| Formula | Symmetry | System | Method | Result | measured |
|---|---|---|---|---|---|
| K₂PtAs₂ | #63 | - | HSE06 hybrid DFT | computed energy gap 1.64 eV | - |
| Rb₂TaNbO₆ | #160 | - | r2SCAN meta-GGA | mean atomic volume 13.5 Å³/atom | - |
| TlTaF6 | R-3 | - | DD-r2SCANH with spin-orbit coupling | computed energy gap 8.18 eV | - |
| ScRu₂Al | #123 | - | r2SCAN meta-GGA | volumetric mass density 7.72 g/cc; energy relative to competing phases 8 meV per atom; E_coh 5.68 eV per atom; N(E_F) 0.87 per eV per atom | - |
| iodine(VII) fluoride (IF₇) | #31 | - | r2SCAN+rVV10 | formation energy -1.47 eV per atom | - |
| Sr2RuH6 | Fm-3m | - | r2SCAN+rVV10 | volumetric mass density 4.35 g/cc; energy relative to competing phases -252 meV per atom; E_coh 3.44 eV per atom | density 4.25 g/cm³ (fluorite-type metal lattice) |
| beta-zirconium diantimonide | - | - | r2SCAN+rVV10 | magnetic moment 0.00 μB/atom | - |
| Nb₂S₄IBr₃ | #8 | - | r2SCAN with spin-orbit coupling | VB-edge spin splitting Δ_v from r2SCAN 9 meV; spin splitting at the bottom of the conduction band with the r2SCAN meta-GGA 26 meV; valley splitting at the valence band maximum (r2SCAN) 9 meV | - |
| LiMgN | F-43m | - | HSE06 hybrid DFT | computed energy gap 3.52 eV | LiMgN (alloy, Fm-3m): band gap 3.2 eV (photoacoustic spectroscopy) |
| Ti₂Mo₃S₁₀ | #156 | - | r2SCAN meta-GGA | spectral width of the hyperbolic region 0.00 eV; polarization-dependent reflectance difference (633 nm) 7 points; a* − b* 12 | - |
| YbPdH₃ | #221 | - | r2SCAN meta-GGA | volumetric mass density 9.32 g/cc; energy relative to competing phases 12 meV per atom; E_coh 3.19 eV per atom | - |
| CsNa₂Bi | #59 | - | r2SCAN+rVV10 | magnetic moment 0.00 μB/atom | - |
| Ca2InS3 | I4/mmm | - | r2SCAN+rVV10 | formation energy -1.82 eV per atom | - |
| cubic perovskite BaNbO3 | Pm-3m | - | DFT (PBEsol) | magnetic moment 0.00 μB/atom | - |
| barium diazenide (BaN₂) | #136 | - | r2SCAN+D3 | magnetic moment 0.27 μB/atom | - |
| sodium technetate(VII) (NaTcO₄) | #125 | - | r2SCAN meta-GGA | ε_inf 2.63; wavenumber of the softest optical phonon -99 1/cm; maximum zone-center phonon frequency with LO-TO splitting 963 1/cm | - |
| Rh₂Se₃ | #11 | temperature: 300 | Boltzmann equation in PET-MAD, on a structure that the potential relaxed and DFT didn't | average lattice thermal conductivity at room temperature from the Boltzmann transport equation with a machine-learned potential 3.37 W m-1 K-1; lattice thermal conductivity along the most conductive direction at room temperature from the Boltzmann transport equation with a machine-learned potential 5.80 W m-1 K-1; min. principal κ_L (300 K, BTE, MLIP) 1.73 W m-1 K-1; ratio of largest to smallest principal lattice thermal conductivity at room temperature from the phonon Boltzmann equation with a machine-learnt potential 3.36; direction-averaged LTC in the isotopically pure limit at room temperature (MLP-based phonon BTE) 3.40 W m-1 K-1; mean ratio of phonon linewidth to phonon frequency at room temperature from the Boltzmann equation with MLIP force constants 1.6 % | - |
| perovskite calcium metastannate | - | - | r2SCAN meta-GGA | magnetic moment 0.00 μB/atom | - |
| zirconium(I) chloride (ZrCl) | #164 | - | r2SCAN, from the optical spectrum | Drude plasma frequency 2.35 eV | - |
| lithium rhenate(VII) (LiReO₄) | #12 | - | r2SCAN meta-GGA | formation energy -1.99 eV per atom | LiReO4 (phase not stated): formation enthalpy -253.4 kcal/mol, or -1.831 eV/atom (298 K) |
| LiSrP | #129 | gap: G0W0, wavelength: 589, thickness: 100 | r2SCAN+rVV10 | computed Kane parameter E_p for the transition across the lowest direct bandgap 3.50 eV | - |
| indium antimonate (InSbO₄) | #13 | - | HSE06 hybrid DFT | computed energy gap 3.03 eV | - |
| NaBa₂(HF₂)F₄ | #12 | - | r2SCAN meta-GGA | volumetric mass density 4.21 g/cc; energy relative to competing phases 42 meV per atom; E_coh 4.70 eV per atom | - |
| Sb₂As₂S₅I₂ | #5 | - | an optimally tuned hybrid (PBE-based, with a spin-orbit correction) | computed E_g^dir − E_g (optimally tuned hybrid) 0.06 eV | - |